When ordered AlAs0.5P0.5 (No. 187) is calculated with PBE+D3(BJ), the formation enthalpy is 0.09 eV/atom. We ran HSE06 hybrid DFT on w-BN (P63mc) and found that its calculated band gap Eg is 6.57 eV. Experimentally, BN (h-BN, P63/mmc) has a band gap of 5.9 eV (approximate). When HfSnO4 (No. 30) is calculated with LDA+U, the electron effective mass is 0.43 m_0. When HfZrSi2O8 (No. 119) is calculated with DFT (PBE) (remark: doubtful: it includes the strain energy of another functional's geometry), the formation enthalpy is -3.09 eV/atom. When GeBiSbSe4 (R3m) is calculated with r²SCAN+rVV10, the calculated band gap Eg is 0.36 eV. We ran DFT (PBEsol) on TaNbO5 (Pm) (+1% uniaxial strain along [001]) and found that its E_strained − E_unstrained is 0.148 meV per atom and its σ (uniaxial, tension positive) is 0.578 GPa. We ran SevenNet-0 (machine-learned potential) on CuSbSe2 (No. 160) and found that its formation enthalpy is -0.12 eV/atom. As measured, CuSbSe2 (Pnma) has a formation enthalpy of -98.49 kJ/mol, or -0.2552 eV/atom (powder, 298 K, EMF). When Pb2HfTiO6 (No. 25) is calculated with RPBE (remark: doubtful: it includes the strain energy of another functional's geometry), the formation enthalpy is -2.20 eV/atom. We ran PBE+D3 on perovskite MgGeO3 (Pnma) and found that its harmonic average of the effective mass of holes over crystal directions is 1.173 m_0. When ordered Hf0.2Zr0.8N (No. 87) (-1% uniaxial strain along [001]) is calculated with PET-MAD-S 1.6 (machine-learned potential), the volume per atom is 12.0 Å³/atom. When MnFeCo3Pd3 (No. 99) (+0.8% biaxial strain in the (001) plane) is calculated with DFT (PBE), the relative change in the (001) interplanar spacing is -1.160 %. When Sr2TiFeO6 (P4/mmm) is calculated with r²SCAN+rVV10 (remark: doubtful), the net spin moment is 0.40 μB/atom. We ran PBE+D3(BJ) on HfZr2S5Se (No. 156) and found that its electron effective mass is 0.56 m_0. We ran DFT-LDA on InAl2GaS6 (No. 146) and found that its harmonic average of the effective mass of holes over crystal directions is 0.620 m_0. When ordered Mg0.5Zn0.5Se (No. 156) (-0.8% biaxial strain in the (0001) plane) is calculated with vdW-DF-cx, the calculated direct band gap is 1.768 eV. When Ta2As3P (Cm) is calculated with DFT (PBE) (remark: without LO-TO splitting), the highest-frequency Γ mode without LO–TO splitting is 337 1/cm. When PdCu5Sn2 (No. 6) is calculated with AM05, the density of states within about 0.2 eV of the Fermi energy is 0.308 states/eV per atom. When Re6CdGeC2 (No. 123) is calculated with PET-OMat-S (machine-learned potential) (remark: without LO-TO splitting), the highest-frequency Γ mode without LO–TO splitting is 815 1/cm. We ran DFT (PBE) on Cs3LuCl3Br3 (No. 160) (at 1 GPa) and found that its volume per atom is 40.4 Å³/atom. We ran r2SCAN meta-GGA on HgZn5Te6 (No. 6) and found that its harmonic average of the effective mass of holes over crystal directions is 0.218 m_0. We ran PET-OMat-S (machine-learned potential) on Sn2GeSeTe2 (No. 11) and found that its volume per atom is 29.8 Å³/atom. We ran WC on 4H-SiC (P63mc) (+1% biaxial strain in the (0001) plane) (remark: doubtful: the result may have an error that comes from the set-up or the analysis) and found that its electron effective mass is 0.34 m_0. Experimentally, unstrained SiC (4H, P63mc) has an electron mass of 0.4 m_e (per valley with 3 valleys, used for Richardson constant on (0001)). When rock-salt CdTe (+0.5% biaxial strain in the (001) plane) is calculated with DFT (PBEsol), the average Fermi velocity is 5.549 10⁵ m/s, the E_strained − E_unstrained is 0.356 meV per atom and the average in-plane stress (tensile positive) is 0.549 GPa. When GaBP2 (No. 160) (-1.6% biaxial strain in the (0001) plane) is calculated with DFT (PBE), the E_strained − E_unstrained is 6.238 meV per atom and the average in-plane stress (tensile positive) is -3.943 GPa.